DFT results

compound  space group  case  experiment  theory  remark  result
Sr-Ir compound Sr$_2$Ir  #225  -  -  DFT-LDA  -  ⟨v$_F$⟩ 3.792 10⁵ m/s; orientationally averaged unscreened plasma frequency 3.669 eV; ⟨ρλ⟩ (orientational average) 15.09 10⁻¹⁶ Ω m²
Ag-Ga compound AgGa  #166  -  -  DFT-LDA  -  N(E) within ~0.2 eV of E$_F$ 0.342 states/eV per atom; ⟨v$_F$⟩ 10.84 10⁵ m/s
wurtzite GaP  -  (10$\bar{1}$0) plane strained biaxially by +1.2%  GaP (wurtzite, P63mc): band gap = 2.13 eV (nanostructure, 4 K)  hybrid DFT (HSE06)  -  computed E$_g$^dir 2.177 eV
cobalt platinum silicide (CoPtSi)  #216  -  -  DFT (PBEsol)  -  incompressibility 222 GPa
zinc oxide (ZnO)  -  (10$\bar{1}$0) plane strained biaxially by -1.5%  unstrained ZnO (wurtzite, P63mc): band gap = 3.2 eV  DFT-LDA  -  computed E$_g$ 0.7 eV
Ru-Mn compound RuMn  #166  lattice parameters set to NiMn values  -  PET-OMat-S (machine-learned potential)  without LO-TO splitting  maximum zone-center phonon frequency (no LO-TO splitting) 364 cm^-1
antiperovskite La3InO  Pm-3m  +1.5% uniaxial strain along [110]  -  DFT (r2SCAN)  -  average volume per atom 26 Å^3/atom
AlGaSSe  #6  -  -  HSE06+D3  -  average volume per atom 24 Å^3/atom
AsB$_5$PSb$_3$  #160  biaxially strained by +1.5% in the (10$\bar{1}$0) plane, cell otherwise fixed  -  DFT (PBEsol)  -  strain energy per atom 6.674 meV/atom; mean in-plane normal stress in the tension-positive convention 4.395 GPa
Mn-Nb-Al compound MnNbAl  #194  -  -  hybrid DFT (HSE06)  -  average volume per atom 16 Å^3/atom
strontium platinum arsenide (SrPtAs)  #194  -  -  SCAN  -  ΔH$_f$ -1.2 eV per atom
AsN$_2$PTa$_4$  #187  -  -  DFT (r2SCAN)  -  N(E) within ~0.2 eV of E$_F$ 0.450 states/eV per atom
Mo-Zn-Al compound MoZnAl$_2$  #119  -  -  hybrid DFT (HSE06)  -  incompressibility 150 GPa
Ag$_2$S$_2$SeSiTeZn  #1  -  -  DFT (PBEsol)  -  average volume per atom 23 Å^3/atom
strontium gold arsenide (Sr$_2$AuAs)  #160  -  -  AK13  -  electron band mass 0.60 m_0
SSb$_3$ScTe$_5$  #160  -  -  optB88-vdW  -  average volume per atom 31 Å^3/atom
lead titanium fluoride (PbTiF$_6$)  #225  uniaxially strained by -1.5% along [001]  -  DFT (r2SCAN)  -  strain energy per atom 2.060 meV/atom; uniaxial stress (+ tensile, − compressive) -2.262 GPa
full-Heusler Fe$_2$GaV  -  -  -  DFT (r2SCAN)  -  average volume per atom 12 Å^3/atom
barium zinc oxide (BaZnO$_2$)  #152  -  -  DFT (PBEsol)  -  static k value 15
Ba-Mg-Au-Zn compound BaMgAu$_2$Zn  #119  -  -  DFT (r2SCAN)  -  ρ$_{ph}$(300 K) in the ab plane 15.65 μΩ·cm; c-axis resistivity due to electron-phonon scattering at 300 K 30.44 μΩ·cm; total EPC strength λ 0.350; mean free path of electrons at 300 K 9.562 nm
Ta-Pd compound Ta$_2$Pd  #129  +0.75% shear, axes [001] and [100]  -  DFT (PBEsol)  -  N(E) within ~0.2 eV of E$_F$ 0.807 states/eV per atom; strain energy per atom 0.296 meV/atom; τ$_{shear}$ 0.741 GPa
ZnTiTeO6  P312  -  -  DFT (r2SCAN)  doubtful  hole conductivity effective mass (directional harmonic mean) 2.857 m_0
Ti-Ru-Rh-Al compound TiRu$_2$RhAl$_2$  #65  -  -  DFT (r2SCAN)  -  cell length a 4.272 angstrom; cell length b 12.60 angstrom; c 3.040 angstrom; crystallographic density D$_x$ 8.255 g cm⁻³; avg. NN distance r$_{NN}$ 2.589 angstrom
CsAuSe3  C2/c  -  a = 6.466, b = 13.75, c = 7.624 Å (single crystal, single-crystal X-ray diffraction, on the paper's own axes)  DFT (r2SCAN)  -  cell length a 6.623 angstrom; cell length b 13.79 angstrom; c 7.713 angstrom; crystallographic density D$_x$ 5.710 g cm⁻³; avg. NN distance r$_{NN}$ 2.644 angstrom; β (conventional cell) 110.6 deg